{"formula": "Sb2SeTe2", "sg": "Cm", "case": "(010) surface, 6.3 Å film", "xc": "PBE", "work function [eV]": 4.62}
{"formula": "NbC (niobium carbide)", "case": "(001)-oriented film, ≈9 Å thick, Nb → In substitution at the outermost Nb sites", "xc": "PBEsol", "work function [eV]": 3.56}
{"formula": "intermetallic BaAl4(100) slab", "sg": "No. 139", "case": "thickness t = 9.2 Å", "xc": "PBE", "work function [eV]": 3.49}
{"formula": "intermetallic ThCoGa4(110) slab", "sg": "No. 63", "case": "thickness t = 11.9 Å", "xc": "r2SCAN", "work function [eV]": 3.69}
{"formula": "ZrTiTe4", "sg": "P2/m", "case": "sheet, 3 layers", "xc": "PBE+D3(BJ)", "work function [eV]": 4.88}
{"formula": "intermetallic NiCu6(100) slab", "sg": "No. 12", "case": "thickness t = 8.4 Å", "xc": "WC", "work function [eV]": 4.66}
{"formula": "CGeSi4(010) slab", "sg": "No. 44", "case": "thickness t = 7.3 Å", "xc": "revPBE", "work function [eV]": 4.59}
{"formula": "Ge2Si", "sg": "No. 139", "case": "2D sheet, 4L", "xc": "rev-vdW-DF2", "work function [eV]": 4.67}
{"formula": "TiIrO4 (titanium iridium oxide)", "sg": "No. 65", "case": "(010) slab, thickness t = 9.8 Å", "xc": "PBE", "work function [eV]": 5.86}
{"formula": "TaMoSe4 (tantalum molybdenum selenide)", "sg": "No. 8", "case": "2D sheet, 1-layer-thick film", "xc": "PBE+D3(BJ)", "work function [eV]": 5.39}
{"formula": "tetragonal Si2W(110) slab", "case": "thickness t = 6.8 Å", "xc": "PBEsol", "work function [eV]": 4.40, "measured": "Si2W (I4/mmm): work function 4.7 eV (300 K)"}
{"formula": "NbW2CN2", "sg": "C2", "case": "(100) surface, 9.1 Å film", "xc": "PBEsol", "work function [eV]": 3.68}
{"formula": "bcc Mo(110) slab", "case": "thickness t = 20.1 Å", "xc": "PBEsol", "work function [eV]": 4.65, "measured": "work function 4.95 eV ((110) face)"}
{"formula": "AlAs (aluminum arsenide)", "case": "(001)-oriented film, ≈8 Å thick, Al → B substitution at the outermost Al sites", "xc": "PBEsol", "work function [eV]": 5.44}
{"formula": "rhombohedral Bi(10-11) slab", "sg": "No. 166", "case": "thickness t = 15.1 Å", "xc": "r2SCAN+D3(BJ)-ATM", "work function [eV]": 4.35, "measured": "Bi (rhombohedral, R-3m): work function 4.34 eV"}
{"formula": "alpha-AuSe", "case": "2D sheet, 1-layer-thick film", "xc": "PBE+D3(BJ)", "work function [eV]": 4.92}
{"formula": "intermetallic MoFePt2(110) slab", "sg": "No. 123", "case": "thickness t = 7.7 Å", "xc": "PBE", "work function [eV]": 4.52}
{"formula": "ClCu2N2Sc(11-20) slab", "sg": "No. 187", "case": "thickness t = 7.9 Å", "xc": "PBEsol", "work function [eV]": 4.67}
{"formula": "Cu3Au-type MnNi3(111) slab", "case": "thickness t = 4.0 Å", "xc": "PBE", "work function [eV]": 4.75}
{"formula": "zinc blende BiGa(110) slab", "case": "thickness t = 6.8 Å", "xc": "WC", "work function [eV]": 4.11}
{"formula": "C2MoSi(11-20) slab", "sg": "No. 160", "case": "thickness t = 4.7 Å", "xc": "PBEsol", "work function [eV]": 4.53}
{"formula": "rutile O2V(100) slab", "sg": "No. 136", "case": "thickness t = 11.5 Å", "xc": "LDA", "work function [eV]": 6.05, "measured": "O2V (P21/c): work function 4.81 eV"}
{"formula": "NiIrSi2 (nickel iridium silicide)", "sg": "No. 31", "case": "(100) slab, thickness t = 6.9 Å", "xc": "PBEsol", "work function [eV]": 4.97}
{"formula": "ZrHfN2 (zirconium hafnium nitride)", "sg": "No. 123", "case": "(110) slab, thickness t = 6.8 Å", "xc": "PBEsol", "work function [eV]": 2.31}
{"formula": "IrPd2NiGe2 (iridium palladium nickel germanide)", "sg": "No. 11", "case": "(010) slab, thickness t = 3.8 Å", "xc": "r2SCAN", "work function [eV]": 4.87}
{"formula": "AsMoP(010) slab", "sg": "No. 36", "case": "thickness t = 11.6 Å", "xc": "PBEsol", "work function [eV]": 4.80}
{"formula": "MoReSe4 (molybdenum rhenium selenide)", "sg": "No. 8", "case": "2D sheet, 2L", "xc": "PBE+D3(BJ)", "work function [eV]": 4.17}
{"formula": "Ag", "case": "(0001)-oriented film, ≈7 Å thick, Ag → Cu substitution at the outermost Ag sites", "xc": "PBEsol", "work function [eV]": 4.64}
{"formula": "CSi(100) slab", "sg": "No. 40", "case": "thickness t = 5.7 Å", "xc": "PBEsol", "work function [eV]": 4.63, "measured": "CSi (phase not stated): work function 4.4 eV"}
{"formula": "PtPdGe2 (platinum palladium germanide)", "sg": "No. 31", "case": "(100) slab, thickness t = 9.1 Å", "xc": "PBE", "work function [eV]": 4.74}
{"formula": "intermetallic CuSn4(110) slab", "sg": "No. 68", "case": "thickness t = 8.3 Å", "xc": "PBE+D3", "work function [eV]": 3.96}
{"formula": "full-Heusler AlCo2Fe(110) slab", "case": "thickness t = 6.0 Å", "xc": "PBEsol", "work function [eV]": 4.88}